Computed values

rhombohedral TiGaN2 (R3m) | DFT-PBEsol (remark: without LO-TO splitting) | top zone-centre optical mode: 668 cm^-1
tetragonal Mn2GeSe4 (I-42m) | DFT-r2SCAN (remark: doubtful: it relaxed to a cell whose proportions differ from the given one's by over 8%; without LO-TO splitting) | top zone-centre optical mode: 272 cm^-1
Cd2Zn3S3Te2 (R3m) | PET-MAD-S 1.6 (machine-learned potential) (remark: without LO-TO splitting) | top zone-centre optical mode: 325 cm^-1
MgGeN2 (P3m1) | DFT-r2SCAN (remark: without LO-TO splitting) | top zone-centre optical mode: 833 cm^-1
hexagonal FeB (iron monoboride) (P-6m2), under biaxial strain of +2.25% in the (11-20) plane | PET-OMAD-S (machine-learned potential) (remark: without LO-TO splitting) | top zone-centre optical mode: 634 cm^-1
orthorhombic BaAl2Se4 (Ama2) | DFT-r2SCAN (remark: without LO-TO splitting) | top zone-centre optical mode: 394 cm^-1
BaSrMgMoO6 (F-43m), at 10 GPa | DFT-PBEsol (remark: without LO-TO splitting) | top zone-centre optical mode: 859 cm^-1
tetragonal IrWO4 (I41md) | MACE-MPA-0 (machine-learned potential) (remark: without LO-TO splitting) | top zone-centre optical mode: 567 cm^-1
chalcopyrite BeSnAs2 | DFT-PBEsol (remark: without LO-TO splitting) | top zone-centre optical mode: 532 cm^-1
tetragonal AlNi2 (I4/mmm) | HISS (remark: without LO-TO splitting) | top zone-centre optical mode: 331 cm^-1
monoclinic CaMnS2O8 (C2/m), in the CaCoS2O8 lattice | MACE-MPA-0 (machine-learned potential) (remark: without LO-TO splitting) | top zone-centre optical mode: 1176 cm^-1
HgZnSSe (Pmm2) | DFT-r2SCAN (remark: without LO-TO splitting) | top zone-centre optical mode: 265 cm^-1
Tl4IrO4 (C2/m) | DFT-r2SCAN (remark: without LO-TO splitting) | top zone-centre optical mode: 692 cm^-1
rhombohedral ordered NbGa0.5Al1.5 (R-3m), in the Hf2GaAl3 lattice | PET-MAD-S 1.6 (machine-learned potential) (remark: without LO-TO splitting) | top zone-centre optical mode: 493 cm^-1
InAl3P2Sb2 (Cm), +0.75% shear strain between [010] and [001] | DFT-HSE06 (remark: without LO-TO splitting) | top zone-centre optical mode: 395 cm^-1
orthorhombic germanium monosulfide (Pnma), under +1.5% shear between [010] and [100] | optB88-vdW (remark: without LO-TO splitting) | top zone-centre optical mode: 312 cm^-1
orthorhombic ordered Hg0.4Cd0.6S0.2Se0.8 (Imm2) | DFT-r2SCAN (remark: without LO-TO splitting) | top zone-centre optical mode: 264 cm^-1
hexagonal VCuNi (P-6m2), in the VPtNi lattice | DFT-r2SCAN (remark: without LO-TO splitting) | top zone-centre optical mode: 249 cm^-1
K3RbZnAs2 (R3m) | DFT-r2SCAN (remark: without LO-TO splitting) | top zone-centre optical mode: 327 cm^-1
triclinic GaCl3 (gallium trichloride) (P-1), pressure: 3 GPa | rVV10 (remark: without LO-TO splitting) | top zone-centre optical mode: 427 cm^-1
tetragonal Zr2AgAl (P4/mmm), +1.5% strain along [110], no Poisson relaxation | PET-OMAD-S (machine-learned potential) (remark: without LO-TO splitting) | top zone-centre optical mode: 307 cm^-1
Sc2ZnAl (P4/mmm), +2% biaxial strain in the (110) plane | DFT-PBEsol (remark: without LO-TO splitting) | top zone-centre optical mode: 268 cm^-1
tetragonal ordered RbNa0.5Li0.5Te (P-4m2) | DFT-PBEsol (remark: without LO-TO splitting) | top zone-centre optical mode: 255 cm^-1
elpasolite cesium sodium iron chloride | DFT-PBEsol (remark: without LO-TO splitting) | top zone-centre optical mode: 284 cm^-1 [expt.: highest zone-centre phonon = 299.7 cm⁻¹ (single crystal, 110 K, polarised Raman scattering)]